Within DFT-LDA, MnCoSb2As2 (Pm, No. 6) (at 4 GPa) is found to have a volume of 17 Å³ per atom.
Within PET-OMat-S (machine-learned potential), SrSi6N8 (Imm2, No. 44) (-3% uniaxial strain along [001]) is found to have a volume of 12 Å³ per atom. In experiments on unstrained SrSi6N8 (Imm2), the volume is 11.64 Å³/atom (diffraction).
Ga2AlAsSb2 (Imm2, No. 44) (-1% biaxial strain in the (001) plane) was studied in r2SCAN meta-GGA, where its volume equals 27 Å³ per atom.
PbSiGe2 (P3m1, No. 156) was studied in DFT (PBEsol), where its volume equals 26 Å³ per atom.
Within DFT-LDA, ordered Ga0.5Al0.5As0.5Sb0.5 (P3m1, No. 156) is found to have a volume of 25 Å³ per atom.
Within r2SCAN meta-GGA, Au4NBr (I-4m2, No. 119) is found to have a volume of 19 Å³ per atom.
Within PBE+D3(BJ), ordered WSe1.5Te0.5 (Imm2, No. 44) is found to have a volume of 21 Å³ per atom.
Bi2MoN2O2 (P-6m2, No. 187) (at 2.5 GPa) was studied in SevenNet-0 (machine-learned potential), where its volume equals 16 Å³ per atom.
GeSi2O6 (C222, No. 21) (at 3 GPa) was studied in PBE+D3(BJ), where its volume equals 14 Å³ per atom.
TiSiO4 (Pnc2) (-3% biaxial strain in the (001) plane) was studied in rigid-ion Morse (force field) (remark: doubtful: it relaxed to a cell whose proportions differ from the given one's by over 8%), where its volume equals 10 Å³ per atom.
LiRhPtBi intermetallic (F-43m, No. 216) (at 9 GPa) was studied in DFT (PBEsol), where its volume equals 15 Å³ per atom.
Within RPBE, B20 nickel monosilicide is found to have a volume of 12 Å³ per atom. When NiSi (Pnma) is measured, the volume is 12.10 Å³/atom (diffraction).